germanium(II) telluride (GeTe), sheet
functional: optB88-vdW
theoretical minimum vertical band gap: 0.962 eV

ordered Mg0.5Zn0.5O [R3m, No. 160], (0001) in-plane biaxial strain of -0.8%
functional: HSE06@PBE
theoretical minimum vertical band gap: 3.364 eV
lab value: Mg0.5Zn0.5O (alloy, P63mc): band gap 4.5 eV (film)

Sn4Ge3Si5 [Cm], at 6 GPa
functional: PBE
remark: doubtful: the gap is so narrow that the bands may be crossed or inverted
theoretical minimum vertical band gap: 0.111 eV

ordered AlP0.2As0.8 [R3m, No. 160], (0001) in-plane biaxial strain of -1%
functional: vdW-DF-cx
theoretical minimum vertical band gap: 2.176 eV

lead(II) zirconate (PbZrO3) [P4mm, No. 99], in the unit cell of PbTiO3
functional: PBEsol
theoretical minimum vertical band gap: 2.509 eV

Ag3O9Sb2Ta [P-3m1, No. 164]
functional: PBE0@PBE
theoretical minimum vertical band gap: 4.012 eV

lanthanum lutetium oxide (LaLuO3) [P3m1, No. 156]
functional: HSE03
theoretical minimum vertical band gap: 5.071 eV
lab value: LaLuO3 (perovskite, Pnma): optical gap 5.6 eV

CdHgS3Zn [P3m1, No. 156], shear strain of +2.25% between the [1-100] and [11-20] directions
functional: HSE06@PBE
theoretical minimum vertical band gap: 1.474 eV

GeIn2O7Si [Cm, No. 8], (001) in-plane biaxial strain of -1.5%
functional: PBE
theoretical minimum vertical band gap: 2.390 eV

ordered GeS0.25Se0.5Te0.25 [Pm, No. 6]
functional: HSE06@PBE
theoretical minimum vertical band gap: 1.126 eV

GeN4Si2 [P2_1/m, No. 11]
functional: PBE
theoretical minimum vertical band gap: 3.875 eV

ordered Na0.5Li0.5MgF3 [Amm2, No. 38], under 10 GPa pressure
functional: HSE06@PBE
theoretical minimum vertical band gap: 10.18 eV

AlB5N6 [Amm2, No. 38]
functional: PBE+D2
theoretical minimum vertical band gap: 2.830 eV

Hf3SiO8 [P2/m]
functional: HSE06@PBE
theoretical minimum vertical band gap: 4.880 eV

AlCl6Cs2Na [Fm-3m, No. 225]
functional: PBE0@PBE
theoretical minimum vertical band gap: 6.344 eV

6H-cadmium diiodide [P-3m1, No. 164], (0001) in-plane biaxial strain of +1.5%
functional: PBE+D3
theoretical minimum vertical band gap: 2.322 eV
lab value: CdI2 (P63mc): smallest direct gap 3.8 eV (at an unstated temperature, by optical reflectivity, on a single crystal)

willemite-II trisilicon tetranitride [I-43d, No. 220], under 20 GPa pressure
functional: vdW-DF
theoretical minimum vertical band gap: 4.629 eV
lab value: Si3N4 (c (cubic), Fd-3m) at ambient pressure: band gap 4.8 eV

3R-MoS2 [R3m], +1.6% uniaxial strain along [11-20]
functional: PBE+D3(BJ)
theoretical minimum vertical band gap: 1.678 eV

ordered AlAs0.75P0.25 [P-43m, No. 215]
functional: LDA
theoretical minimum vertical band gap: 1.210 eV

LaBiSc2O6 [P4/mmm]
functional: LDA (VWN)
theoretical minimum vertical band gap: 1.904 eV

orthorhombic zinc germanium dinitride
functional: PBE+D3(BJ)
theoretical minimum vertical band gap: 1.855 eV
lab value: band gap 3.3 eV (orthorhombic, direct)

ordered W0.5Mo0.5SeTe [P3m1, No. 156], under uniaxial strain of -1.5% in the [11-20] direction
functional: HSE06
theoretical minimum vertical band gap: 1.659 eV

AsBrCuGa [I2_12_12_1, No. 24], under uniaxial strain of -2.25% in the [100] direction
functional: HSE06
theoretical minimum vertical band gap: 1.114 eV

MgO3Zn2 [Cm, No. 8], Cm-ordered, unlike-pair fraction 44%
functional: HSE06@PBE
theoretical minimum vertical band gap: 3.276 eV
lab value: MgO3Zn2 (alloy, P63mc): band gap 3.99 eV (film, optical transmission)